Simulation summary

Hf₄Pd₃Pt (Pm) by r2SCAN -> electric field gradient V_zz at Pt 28.2 ×10²¹ V/m², platinum electric field gradient (EFG) asymmetry parameter 0.00
bilayer with HfSe₂ on top of PbI₂ by HSE06 with a spin-orbit shift -> calculated bandgap of PbI₂ 2.450 eV, calculated bandgap of HfSe₂ 1.132 eV
cubic BaZrO3 (Pm-3m), Zr vacancy by r²SCAN with HSE06 band edges -> number of unpaired electrons in the +4 charge state 2
Ni₆Pt (C2/m) by r²SCAN+SOC -> magnetic anisotropy energy density 0.44 MJ/m³, E_MCA 0.037 meV per magnetic atom, anisotropy field B_a 1.5 T, κ (magnetic hardness) 1.03, BH_max limit 104 kJ/m³
MgCd3O4 (Pmmm), interstitial Mg, in the growth that favours it most by r²SCAN with HSE06 band edges (remark: further charges may be stable) -> defect formation energy at mid-gap 2.08 eV
marcasite-type RuSb₂, on the r2SCAN structure by G₀W₀@r²SCAN, plus r²SCAN's shift by spin-orbit coupling -> calculated energy band gap 0.41 eV; vs expt.: band gap = 0.29 eV (marcasite, single crystal, electrical resistivity)
CuInGeSe₄ (I4̄) by r²SCAN+rVV10 -> 1D u_rms(Cu) at 0 K 0.054 Å, 1D u_rms(In) at 0 K 0.042 Å, 1D u_rms(Ge) at 0 K 0.043 Å, 1D u_rms(Se) at 0 K 0.045 Å
MgIn₂SnAs₄ (I4̄2m) by r²SCAN+rVV10 -> 1D u_rms(Mg) at 0 K 0.061 Å, 1D u_rms(In) at 0 K 0.042 Å, 1D u_rms(Sn) at 0 K 0.039 Å, 1D u_rms(As) at 0 K 0.044 Å